Computed values

In2GaAlS6 (space group P-6m2)
functional: hybrid DFT (HSE06)
calculated minimum direct band gap: 1.117 eV

Al3P2As (space group Imm2, No. 44), keeping the Ga3P2As lattice
functional: HSE06@PBE
calculated minimum direct band gap: 2.256 eV

SbScAl2O6 (space group R3, No. 146)
functional: DFT (r2SCAN)
calculated minimum direct band gap: 3.171 eV

YTaBr2Cl6 (space group P1, No. 1)
functional: HSE06@PBE
calculated minimum direct band gap: 3.093 eV

PbTiO3 (PTO) (space group P4mm, No. 99), biaxial ε_∥ = +3.6%, (100) plane
functional: DFT (PBEsol)
calculated minimum direct band gap: 2.159 eV

BaPbTeSe (space group R3m, No. 160), +1% strain applied along the [0001] axis
functional: hybrid DFT (HSE06)
calculated minimum direct band gap: 2.024 eV

In4Ga4SSe7 (space group Pm, No. 6)
functional: rev-vdW-DF2
calculated minimum direct band gap: 0.367 eV

InGaAlN3 (space group P3m1, No. 156)
functional: HSE06@PBE
calculated minimum direct band gap: 1.873 eV

CaAl2ZrO6 (space group P4/mmm, No. 123)
functional: SCAN
calculated minimum direct band gap: 2.851 eV

Ta2O5 (tantala) (space group Cmmm, No. 65)
functional: WC
calculated minimum direct band gap: 2.682 eV
experiment: Ta2O5 (Amm2): band gap 4.0 eV (powder, diffuse reflectance)

Pb3SSe2 (space group C2/m), +3.6% biaxial strain in the (001) plane
functional: HSEsol
calculated minimum direct band gap: 0.815 eV

zinc-blende ZnTe
functional: GW (G0W0@PBE)
calculated minimum direct band gap: 1.952 eV
experiment: band gap 2.26 eV (bulk)

cubic germanium telluride (space group Fm-3m, No. 225)
functional: GW (G0W0@PBEsol)
remark: doubtful: the gap is so narrow that the bands may be crossed or inverted
calculated minimum direct band gap: 0.120 eV

Na2GeO3 (sodium germanate) (space group Cmc2_1, No. 36)
functional: DFT (r2SCAN)
calculated minimum direct band gap: 3.989 eV

Pb2SSe (space group P4/mmm, No. 123)
functional: DFT (r2SCAN)
calculated minimum direct band gap: 0.410 eV
experiment: PbS0.5Se0.5 (alloy, Fm-3m): band gap 0.33 eV (300 K)

LaYAl2O6 (space group R32)
functional: GW (G0W0@PBEsol)
calculated minimum direct band gap: 6.954 eV